Simulation summary

LiIn [#166]
functional: DFT-PBEsol
mean atomic volume: 20.7 Å³ per atom
lab value: LiIn (Fd-3m): volume 19.53 Å³/atom (diffraction)

Ca₄Mn₆WO₁₆ [#42]
functional: PBE+U
mean atomic volume: 16.2 Å³ per atom